Benchmark for Ce6Mg23C (Fm-3m)

### Volume
| source | value | notes |
|---|---|---|
| r2SCAN meta-GGA | 25.2 Å³/atom | calculated |
| expt. | 25.59 Å³/atom | 298 K, diffraction |